First-principles data

MoSSe, two-dimensional structure; DFT-PBEsol (remark: doubtful); electron affinity χ: 4.34 eV
LiLaMgP2 (Pmmm, No. 47); SevenNet-0 (machine-learned potential) (remark: doubtful: it relaxed to a cell whose proportions differ from the given one's by over 8%); softest optical mode frequency at q = 0 (negative if unstable): 94.90 cm^-1
TaTi2Al6 (C222); revTPSS; DOS within ~0.2 eV of EF: 1.075 states/eV per atom
TiSiC2 (P3m1, No. 156), +3% isotropic strain within the (0001) plane; DFT-PBEsol; unit-cell parameter a: 3.274 Å; unit-cell edge length c: 10.37 Å; density ρ: 3.451 g/cm³; mean nearest-neighbour distance: 1.950 Å; minimum distance from C to its nearest neighbors: 1.894 Å; largest C–ligand distance in the first coordination shell: 2.068 Å
Ta (Im-3m, No. 229); EAM (force field); VRH shear modulus G: 68.18 GPa; VRH Young's modulus: 182.9 GPa; elastic stiffness constant C11: 261.0 GPa; elastic stiffness constant C12: 158.2 GPa; elastic stiffness constant C44: 82.34 GPa; vs measured: shear modulus = 68.9 GPa (293 K, isotropic aggregate), Young's modulus = 186 GPa (bulk), C11 = 267 GPa (bcc), C12 = 157 GPa (cubic, single crystal, 298 K, adiabatic), C44 = 81.8 GPa (bcc, single crystal, 300 K, adiabatic)
Mn2Co2N (P4/mmm), -1% biaxial strain in the (110) plane; DFT-PBEsol; DOS within ~0.2 eV of EF: 1.362 states/eV per atom; near-EF spin polarization: 17.92 %; maximum local spin moment: 1.663 μ_B; strain energy per atom: 2.464 meV/atom; mean in-plane normal stress in the tension-positive convention: -3.835 GPa
SrAl2ZrO6 (Imm2, No. 44), +1.6% isotropic strain within the (001) plane; MACE-MPA-0 (machine-learned potential); strain energy per atom: 5.125 meV/atom; mean in-plane normal stress in the tension-positive convention: 4.686 GPa
ordered Al0.5In0.5GaO3 (P-3m1, No. 164), -1.5% isotropic strain within the (10-10) plane; DFT-PBEsol (remark: doubtful); hole eff. mass (directional harmonic avg.): 1.784 m_0
chalcopyrite BeGeP2, uniaxial strain ∥ [001]: -3%; PET-OMat-S (machine-learned potential); softest optical mode frequency at q = 0 (negative if unstable): 132.6 cm^-1
YSi2TaO8 (I-4m2, No. 119), ε = +2% along [100], all other strain components zero; SevenNet-l3i5 (machine-learned potential); strain energy per atom: 5.024 meV/atom; uniaxial stress (tension positive): 6.759 GPa
W3MoB8 (P3m1), +1.6% uniaxial strain along [0001], other dimensions held; DFT-PBE; DOS within ~0.4 eV of EF: 0.302 states/eV per atom; strain energy per atom: 4.798 meV/atom; uniaxial stress (tension positive): 10.29 GPa
ordered Mo0.375W0.625N (P-3m1, No. 164); DFT (LDA) (remark: doubtful: the cells may differ in a second way, such as a distortion that only some of them made, so their differences needn't come from the stated change); DOS within ~0.4 eV of EF: 0.430 states/eV per atom
Sr2ZrRuO6 (P4/mmm); DFT (r2SCAN) (remark: doubtful: it includes the strain energy of another functional's geometry); heat of formation: -2.79 eV atom⁻¹
ordered LiTa0.5Nb0.5O3 (R-3, No. 148), uniaxial strain ∥ [0001]: +4.5%; DFT-PBE; atomic volume: 11.0 Å³ per atom
AuCu3-type YSn3; DFT (r2SCAN); isotropic Poisson ratio (VRH): 0.371; polycrystalline longitudinal sound velocity: 3.483 km s⁻¹; aggregate shear-wave velocity VS: 1.579 km s⁻¹; ΘD (elastic): 179.1 K; vs measured: Debye temperature = 210 K (calorimetric)
tetragonal ZrO2, -0.75% isotropic strain within the (110) plane; DFT-PBEsol; atomic volume: 11.0 Å³ per atom; vs measured: unstrained ZrO2 (P42/nmc): volume = 11.13 Å³/atom (diffraction)
ordered Sn0.5Ge0.5S0.5Te0.5 (Cm, No. 8), uniaxial strain ∥ [010]: -3%; DFT-PBEsol (remark: doubtful: this method may have relaxed the cell to another structure than the given one); strain energy per atom: 4.676 meV/atom; uniaxial stress (tension positive): -1.893 GPa
VSn2 (Fddd, No. 70), uniaxial strain ∥ [010]: +1.6%; DFT-PBEsol; unit-cell parameter a: 5.417 Å; b-axis lattice constant: 9.504 Å; unit-cell edge length c: 18.44 Å; density ρ: 8.069 g/cm³; mean nearest-neighbour distance: 2.772 Å; minimum distance from Sn to its nearest neighbors: 2.758 Å; vs measured: VSn2 (Fddd): a = 5.485, b = 9.488, c = 18.667 Å (diffraction, on the paper's own axes)
K2Co2Zn4O7 (Pnnm); PBE+U; atomic volume: 13.7 Å³ per atom
ordered MoTiSi1.5Ge0.5 (Pm, No. 6); DFT-PBEsol; mean distance between the molybdenum site and the 12 closest atoms: 2.757 Å
NaBiTi2O6 (P4mm, No. 99), biaxially strained by +1.5% in the (001) plane, cell otherwise fixed; DFT (LDA) (remark: doubtful); hole eff. mass (directional harmonic avg.): 1.586 m_0
Ruddlesden–Popper Sr3Ti2O7; hybrid DFT (HSE06); calculated minimum vertical band gap: 3.703 eV
LaB2C2 (P4/mbm); DFT-PBE; DOS within ~0.2 eV of EF: 0.196 states/eV per atom
wurtzite Si0.5Ge0.5; DFT (LDA); atomic volume: 20.9 Å³ per atom